Simulation summary

When P substituting for As (next to 2 Al and 2 In) in In2AlAs3 [I-4m2] (1 in 15) is calculated with DFT-PBEsol, the substitution energy is -0.1 eV.
We ran DFT-PBEsol on the (001) surface of MgGeO3 [C2/m] (6.2 Å film) and found that its average nearest-neighbor distance is 1.884 Å, its geometric slab thickness excluding atomic radii is 4.199 Å and its closest atom–atom distance is 1.774 Å.
We ran PBE+D3(BJ) on an atomically thin sheet of HfSSe [P3m1] (2-layer) and found that its energy of cleavage is 0.4 J/m².
When Cd3Zn2S2Se3 [Cm] is calculated with PET-OMAD-S (machine-learned potential) (remark: without LO-TO splitting), the highest Γ-point phonon frequency is 310 cm^-1.
We ran SCAN on SnGeSi4 [Cm] and found that its density of states within about 0.4 eV of the Fermi energy is 0.029 states/eV per atom.
When PtNi4 [C2/m] is calculated with EAM (force field), the frequency of the lowest Γ-point optical mode (negative values denote imaginary frequencies) is 102.8 cm^-1.
We ran optB88-vdW on a neutral tellurium vacancy defect (Vac_Te) (site 2 of 6) in BiSb3Te6 [Cm] (relative to the pure elements, supercell of 30 atoms) and found that its formation energy is 1.6 eV.
We ran SevenNet-l3i5+D3(BJ) (machine-learned potential) on magnesium titanate [C2/m] and found that its G_H is 64.85 GPa, its Young's modulus E in the Hill approximation is 170.6 GPa, its isotropic Poisson ratio (VRH) is 0.315, its longitudinal sound speed in the polycrystalline material is 7.938 km s⁻¹, its transverse elastic wave velocity in the polycrystal is 4.123 km s⁻¹ and its elastic Debye temperature θ_D is 628.2 K. In the lab, MgTiO3 (R-3) shows a Debye temperature of 687 K (from elastic constants, from the density and sound velocities measured by Liebermann). In the lab, MgTiO3 (ilmenite structure, R-3) shows a longitudinal speed of sound of 8.38 km/s (polycrystal) and a transverse speed of sound of 4.49 km/s (polycrystal).
We ran HSE06@PBE on GaAl4P4As (0 1 0) [Cm] (3.9 Å thin film) and found that its ionization energy is 6.3 eV.
We ran DFT-PBE on indium phosphide (1 1 0) (6.3 Å thin film) and found that its ionization energy is 5.2 eV. In the lab, the (110) surface of InP (F-43m) shows an ionisation energy of 5.77 eV (single crystal, (110) face, 1x1 surface).
When KGdOSe (11-20) [R3m] (7.7 Å thin film) is calculated with SevenNet-l3i5 (machine-learned potential), the surface energy σ is 0.3 J/m².
We ran BLYP on BaSrZr2O6 [Amm2] (remark: doubtful) and found that its directional harmonic mean hole mass ⟨1/m_h*⟩⁻¹ is 1.387 m_0.
When a neutral tantalum vacancy defect (Vac_Ta) in NbTaTi2Si4 [Pmmm] (relative to the pure elements, supercell of 32 atoms) is calculated with DFT-PBEsol, the formation energy is 1.9 eV.
We ran PET-OMat-S (machine-learned potential) on a substitutional gallium impurity at the silicon site (Ga_Si) (next to 4 Si) in SiGe [P-6m2] (1 out of 16) and found that its substitution energy is 0.3 eV.
We ran PET-OMAD-S (machine-learned potential) on Cu2CdSnTeS3 [Cm] and found that its average volume per atom is 23 Å³ per atom.
We ran Stillinger-Weber (force field) on Cd3SeS2 (1 1 0) [Cmc2_1] (12.6 Å thin film) and found that its surface energy σ is 0.9 J/m².
We ran PBE0@PBE on a sheet of BiInSe3 [P21/m] (2 layers) and found that its EA is 4.7 eV.
When Tl3AsSe2S [Cm] is calculated with DFT-PBE, the theoretical largest E_g near the Fermi energy is 0.944 eV and the theoretical occupied-unoccupied gap is 0.944 eV.
When an atomically thin sheet of Al4Te2SeS is calculated with DFT-PBEsol (remark: doubtful), the EA is 3.8 eV.
When a (0 0 1)-oriented surface of stishovite (silica) [P4_2/mnm] (5.4 Å thin film) is calculated with HSE06@PBE, the ionization energy is 9.3 eV. Measurements on SiO2 (amorphous) find an ionisation energy of 9.4 eV.
When an atomically thin sheet of SnGeSe2 [Pmc2_1] (2-layer) is calculated with HSE06@PBE (remark: doubtful), the ionization energy is 4.4 eV.
When WMo (0 0 1) [P2_1/m] (10.4 Å thin film) is calculated with AM05, the work function φ is 3.6 eV.
When GaAlNP (11-20) [R3m] (7.1 Å thin film) is calculated with WC (remark: doubtful: it includes the strain energy of another functional's geometry), the surface energy σ is 0.7 J/m².
When an atomically thin sheet of Ga2TeSe [R3m] (1 layer thick) is calculated with PBE+D3(BJ), the average nearest-neighbor distance is 2.513 Å, the geometric thickness (center to center of the outermost atoms) is 4.897 Å and the a is 3.932 Å.